First-principles data

Cd3MgS2Se2 in #160, superlattice with 2/2 periodicity by HSE06 => formation energy -0.92 eV atom⁻¹
rock-salt YN in Fm-3m by PBEsol => formation energy -1.89 eV atom⁻¹ [experiment: formation enthalpy -299.2 kJ/mol (cubic, 298 K)]
N2TaY in #194 by HSE06 (remark: doubtful: it includes the strain energy of another functional's geometry) => formation energy -1.60 eV atom⁻¹
Heusler MnCo2Si in Fm-3m by LDA => formation energy -0.43 eV atom⁻¹ [experiment: formation enthalpy -169 kJ/mol (at 298 K, by direct synthesis calorimetry)]
HfTe4V in #164, superlattice with 1/1 periodicity by rVV10 => formation energy -0.48 eV atom⁻¹
Re2S2SeTe in #156 by LAK (remark: doubtful: it includes the strain energy of another functional's geometry) => formation energy -0.08 eV atom⁻¹
FeNi2Pt in #119 by r2SCAN => formation energy -0.21 eV atom⁻¹
GeIr in #194 by RPA@r2SCAN => formation energy -0.24 eV atom⁻¹ [experiment: GeIr (Pnma): formation enthalpy -66.2 kJ/mol (by direct synthesis calorimetry)]